Simulation summary

## ferroelectric orthorhombic HfO<sub>2</sub>, +1% [100] uniaxial strain, lateral dimensions fixed
hybrid DFT (HSE06) results
calculated energy band gap: 6.08 eV
measured: unstrained HfO2 (phase not stated): band gap = 5.6 eV

## ZrSc<sub>4</sub>Mg<sub>3</sub> (P4/mmm, no. 123)
PET-OMat-S (machine-learned potential) results
shear modulus (VRH average): 27.71 GPa
VRH-averaged elastic modulus E: 70.46 GPa
elastic stiffness coefficient c<sub>11</sub>: 92.18 GPa
elastic stiffness coefficient c<sub>12</sub>: 17.14 GPa
elastic stiffness coefficient c<sub>13</sub>: 43.89 GPa
elastic stiffness coefficient c<sub>33</sub>: 68.54 GPa

## fluorite CaF<sub>2</sub>, under uniaxial strain of -1% in the [110] direction
DFT-PBEsol results
low-frequency dielectric constant: 8.0
measured: unstrained CaF2 (Fm-3m): static permittivity = 6.7

## ZnLiPd<sub>4</sub>Ca<sub>4</sub> (C2/m, no. 12)
DFT-PBEsol results
remark: without LO-TO splitting
highest optical phonon frequency at Γ: 385 cm⁻¹

## La<sub>2</sub>SrS<sub>2</sub>F<sub>4</sub> (I4/mmm, no. 139), under biaxial strain of -0.5% in the (001) plane
hybrid DFT (HSE06) results
a-axis length: 4.034 Å
lattice constant c: 19.88 Å
volumetric mass density: 5.191 g/cm^3
mean nearest-neighbor separation: 2.608 Å
min. S–1NN distance: 2.926 Å
longest S–X distance (X = first-shell neighbor): 3.191 Å

## diamond-cubic Ge (Fd-3m)
DFT-PBEsol results
remark: without LO-TO splitting
highest optical phonon frequency at Γ: 285 cm⁻¹
measured: highest zone-centre phonon = 300.6 cm⁻¹ (diamond, Raman)

## Ga<sub>3</sub>SbN<sub>3</sub>As (P3m1, no. 156)
DFT (r2SCAN) results
volumetric mass density: 5.863 g/cm^3
mean nearest-neighbor separation: 2.033 Å
a-axis length: 3.272 Å
lattice constant c: 13.68 Å
⟨d⟩ from the Sb site to its 3 NNs: 2.235 Å

## Ca4N2ClI (P-6m2), -3% uniaxial strain along [11-20], other dimensions held
r2SCAN0 results
calculated energy band gap: 4.25 eV

## α-Li<sub>2</sub>O, under uniaxial strain of +1.5% in the [111] direction
PET-OMat-S (machine-learned potential) results
orientation-averaged phonon thermal conductivity at 300 K: 18.38 W/(m K)
κ<sub>L</sub> (⊥ c, 300 K): 19.14 W/(m K)
phonon thermal conductivity along the c-axis at 300 K: 16.88 W/(m K)
Tr(κ<sub>L</sub>)/3 at 300 K with zero isotopic mass variance: 18.94 W/(m K)

## Na2NiZnO4 (P2/m), -2.4% uniaxial strain along [100]
hybrid DFT (HSE06) results
cell volume per atom: 9.9 A^3/atom

## Cu<sub>2</sub>Ag<sub>2</sub>Ti<sub>3</sub>Zr (I4mm, no. 107)
RPA@r2SCAN results
E<sub>f</sub>: -0.07 eV/atom

## Cu<sub>2</sub>MgBaP<sub>2</sub> (P-3m1, no. 164), +1% (11-20) biaxial strain, out-of-plane dimension fixed
optB86b-vdW results
calculated energy band gap: 0.00 eV

## Te (P3<sub>1</sub>21, no. 152), external pressure of 2 GPa
DFT (LDA) results
lowest optical phonon frequency at Γ (imaginary shown as negative): 78.00 cm⁻¹

## BaB2SnO6 (R-3), -0.5% biaxial strain in the (0001) plane
DFT-PBEsol results
cell volume per atom: 12.8 A^3/atom

## ZnMn<sub>3</sub>C (Pm-3m, no. 221), under biaxial strain of -2.4% in the (110) plane
r2SCAN+SOC results
net spin moment: 1.93 μB per atom
measured: unstrained ZnMn3C (perovskite, Pm-3m): saturation moment per atom = 0.6 μB

## defect chalcopyrite Ga<sub>2</sub>MnSe<sub>4</sub>, under biaxial strain of -2.4% in the (001) plane
DFT (r2SCAN) results
lowest optical phonon frequency at Γ (imaginary shown as negative): 74.35 cm⁻¹

## TiPtAu (P4/nmm)
r2SCAN+SOC results
E<sub>f</sub>: -0.79 eV/atom

## NbGa (Cmcm), -1% biaxial strain in the (010) plane
DFT (r2SCAN) results
remark: without LO-TO splitting
highest optical phonon frequency at Γ: 308 cm⁻¹

## Ag<sub>2</sub>CaGeSi (I4mm, no. 107)
OFR2 results
remark: doubtful: it includes the strain energy of another functional's geometry
E<sub>f</sub>: -0.31 eV/atom

## Hg<sub>5</sub>CdSe<sub>3</sub>Te<sub>3</sub> (P3m1, no. 156)
Stillinger-Weber (force field) results
bulk modulus B: 46 GPa

## Hf<sub>3</sub>Sr<sub>2</sub>S<sub>8</sub> (C2/m, no. 12), external pressure of 4 GPa
DFT-PBEsol results
remark: without LO-TO splitting
highest optical phonon frequency at Γ: 373 cm⁻¹

## ordered ZnTe<sub>0.75</sub>Se<sub>0.25</sub> (P-43m, no. 215)
r2SCAN+D3(BJ)-ATM results
cell volume per atom: 26.7 A^3/atom

## Rb3ClBr2 (P-3m1), at 0.5 GPa
DFT (LDA) results
remark: without LO-TO splitting
highest optical phonon frequency at Γ: 151 cm⁻¹

## LaBrI2 (Cmcm), -3% biaxial strain in the (010) plane
B3PW91 results
calculated energy band gap: 3.41 eV

## Al2WO6 (P-31m), at 5 GPa
DFT-PBEsol results
cell volume per atom: 9.2 A^3/atom

## IrSn2 (I4/mcm), on the lattice of CoSn2
DFT (r2SCAN) results
DOS near E<sub>F</sub> (about ±0.2 eV): 0.275 states/eV per atom
direction-averaged ω<sub>p</sub>: 5.729 eV
bare in-plane plasma frequency ω<sub>p</sub>,ab: 6.239 eV
unscreened plasma frequency along c: 4.537 eV
orientationally averaged ρλ figure of merit: 14.70 10⁻¹⁶ Ω m²
ρλ figure of merit for basal-plane transport: 13.03 10⁻¹⁶ Ω m²

## Cd<sub>3</sub>ScLuLa (I4/mmm, no. 139)
N12 results
remark: doubtful: it includes the strain energy of another functional's geometry
E<sub>f</sub>: -0.26 eV/atom

## α-GeTe
PET-OMAD-S (machine-learned potential) results
cell volume per atom: 26.1 A^3/atom
measured: GeTe (Fm-3m): volume = 27.16 Å³/atom (diffraction)

## LaMn2Ge2N (Cmmm), +2% biaxial strain in the (001) plane, other dimensions held
PET-OMat-S (machine-learned potential) results
highest Gamma-point phonon wavenumber of the calculated cell: 392.0 cm⁻¹
strain energy per atom: 10.89 meV/atom
mean in-plane stress (negative in compression): 5.455 GPa

## ordered Sn<sub>0.125</sub>Si<sub>0.875</sub>C (F-43m, no. 216)
DFT-PBEsol results
harmonic mean of the directional hole effective masses: 0.658 m0
shear modulus (VRH average): 163.1 GPa
VRH-averaged elastic modulus E: 387.6 GPa
elastic stiffness coefficient c<sub>11</sub>: 356.2 GPa
elastic stiffness coefficient c<sub>12</sub>: 132.2 GPa

## CuInS2 (P3m1)
DFT (r2SCAN) results
E<sub>f</sub>: -0.56 eV/atom
measured: CuInS2 (I-42d): formation enthalpy = -0.574 eV per atom (give or take 0.034, from 902 to 1,110 K, by Knudsen-cell mass spectrometry)

## Cu<sub>2</sub>NaPSe<sub>4</sub> (I-42m, no. 121)
hybrid DFT (HSE06) results
E<sub>f</sub>: -0.47 eV/atom